Compound & Space group & Case & Method & Remark & Result & expt. \\
\hline
Hf1 Te4 & P2$_1$/m & - & r2SCAN & - & bulk modulus 15 GPa & - \\
Sb1 Se3 Y1 & P2$_1$/m & - & r2SCAN+rVV10 & - & lowest optical vibration at Γ 49 cm⁻¹; highest vibration at Γ, with the longitudinal shift 229 cm⁻¹; mean frequency of the polar vibrations 116 cm⁻¹ & - \\
N1 Zr2(211) surface & P4$_2$/mnm & - & r2SCAN & - & work function 3.15 eV & - \\
calcium metagermanate wollastonite & P$\bar{1}$ & - & r2SCAN, of the electrons alone, at long wavelengths & - & birefringence 0.026; refractive index 1.721 & - \\
Os1 Ru3 & P6$_3$/mmc & - & r2SCAN & - & root-mean-square Fermi velocity 6.69 10⁵ m/s; plasma frequency along a 7.63 eV; plasma frequency along b 7.63 eV; plasma frequency along c 6.60 eV & - \\
Au2 Si2 Sm1 & I4/mmm & wavelength: 450, thickness: 10 & r2SCAN & - & least plasma energy over polarisations 5.13 eV; ratio of the second-greatest to the greatest of the three principal plasma energies 0.99; reflectance at 450 nm 50 %; plasmonic quality −ε1/ε2 at 450 nm 0.00; lightness L* 76; redness a* 0.00 & - \\
ordered Sb$_2$Te$_{1.5}$Se$_{1.5}$(0001) surface & R3m & - & r2SCAN+D4 & - & surface energy 0.14 J/m² & - \\
BaBi2Ta2O9 & I4/mmm & - & DD-r2SCANH with spin-orbit coupling & - & excess of the least direct gap over the band gap by DD-r2SCANH 0.27 eV & - \\
Cr2 Mg1 Se8 V2 & Imm2 & - & r2SCAN & - & net magnetic moment 0.62 μB per atom & - \\
Co1 Sn3 Tc2 & Cmmm & - & r2SCAN & - & density 8.75 g/cm³; energy above competing phases 96 meV/atom; cohesive energy 4.38 eV/atom; states at Fermi level 0.54 per eV per atom & - \\
Zn4Se3S & P-43m & temperature: 300, grain: 20 & r2SCAN+rVV10 & - & lattice thermal conductivity in its best direction at 300 K by the Boltzmann equation in r2SCAN 17.98 W/(m K); mean lattice thermal conductivity with one isotope of each element at 300 K by the Boltzmann equation in r2SCAN 18.69 W/(m K); share of the heat-carrying phonons' scattering that is by four-phonon collisions at 300 K by the Boltzmann equation in r2SCAN 15.0 %; free path beyond which half of the heat is carried at 300 K by the Boltzmann equation in r2SCAN 278.2 nm; lattice thermal conductivity along a at 300 K by the Boltzmann equation in r2SCAN 17.98 W/(m K); lattice thermal conductivity along b at 300 K by the Boltzmann equation in r2SCAN 17.98 W/(m K) & - \\
indium gallium zinc oxide & R3m & - & G0W0 with spin-orbit coupling & - & calculated band gap 3.45 eV & ZnInGaO4 (R-3m): band gap = 3.5 eV (single crystal) \\
iron cobaltite & Imma & - & r2SCAN & - & largest atomic moment 3.85 μB; magnetisation 0.34 T; lead of parallel spins over the best other order -129 meV per magnetic atom & Co2FeO4 (spinel, Fd-3m): saturation moment per atom = 0.14 μB (0 K) \\
La5 Sb4 Te1 & Immm & - & r2SCAN+rVV10 & - & calculated band gap 0.00 eV & - \\
D022 HfGa$_3$ & - & - & r2SCAN & - & bulk modulus 114 GPa & - \\
Mg2HgS3 & Fdd2 & - & r2SCAN's bands fitted to HSE06's (with spin-orbit coupling) & - & band gap of the bands used, in HSE06 with spin-orbit coupling 2.78 eV & - \\
Ba3 F10 Zr1 & Cmcm & - & r2SCAN & - & density 5.17 g/cm³; energy above competing phases 3 meV/atom; cohesive energy 5.68 eV/atom & - \\
Al3 Cu2 & P$\bar{3}$m1 & - & r2SCAN, Reuss's bound at 300 K & - & Reuss bulk modulus at 300 K by r2SCAN 109.7 GPa & - \\
Ta3 Te2 & I4/mmm & - & r2SCAN+D4 & - & net magnetic moment 0.00 μB per atom & - \\
wurtzite-derived Mg$_2$SbN$_3$ & - & - & r2SCAN's bands fitted to HSE06's (with spin-orbit coupling) & - & band gap of the bands used, in HSE06 with spin-orbit coupling 2.73 eV & - \\
CaHgO2 & R-3m & - & r2SCANh & without LO-TO splitting & highest zone-center phonon frequency 681 cm⁻¹ & - \\
vanadium monosulfide & P6$_3$/mmc & - & r2SCAN & - & volume 15.7 Å³ per atom & volume = 14.21 Å³/atom (diffraction) \\
Ge1 Sc2 Te4 & C2/m & temperature: 300 & Boltzmann equation in the hybrid HSE06 & - & mean lattice thermal conductivity at 300 K by the Boltzmann equation in HSE06 1.13 W/(m K); lattice thermal conductivity in HSE06 at 300 K in the worst direction 0.82 W/(m K); ratio of the lattice thermal conductivity in HSE06 at 300 K in the best direction to that in the worst 1.85; mean width of the phonons, as a share of their frequency, in HSE06 at 300 K 6.0 %; share of the lattice thermal conductivity that is tunnelling between modes at 300 K by the Boltzmann equation in HSE06 17.47 % & - \\
Nd6 O12 Ru1 & R$\bar{3}$ & - & r2SCAN & - & volume 15.1 Å³ per atom & - \\